Calculated properties

BiSr2BaI3 (P3121, trigonal), (11-23)-oriented surface
functional: DFT (r2SCAN)
surface energy: 0.38 J/m²

beta'-Mo9O26
functional: r²SCAN+U
density: 4.24 g/cm³
energy above competing phases: -1 meV/atom

AgBa2AsSe (P63/mmc, hexagonal), (10-14)-oriented surface
functional: r²SCAN+rVV10
surface energy: 0.73 J/m²

MgCa2TeO6 (P21/c, monoclinic), (010)-oriented surface
functional: DFT (r2SCAN)
surface energy: 1.45 J/m²

ZrZnK2SeS3 (Cm, monoclinic)
functional: hybrid DFT (HSE06)
computed least direct gap: 1.97 eV
computed band gap with spin-orbit coupling: 1.96 eV

ordered Cd0.75Zn0.25S (P-43m, cubic)
functional: DFT (r2SCAN)
computed least direct gap: 1.74 eV

Ta2ZnO6 (P321, trigonal), (0001)-oriented surface
functional: DFT (r2SCAN)
surface energy: 0.93 J/m²

VScO4 (C2/m, monoclinic)
functional: hybrid DFT (HSE06)
computed band gap: 3.66 eV
experiment: VScO4 (I41/amd): optical gap 3.49 eV (77 K, lowest band of the luminescence excitation spectrum)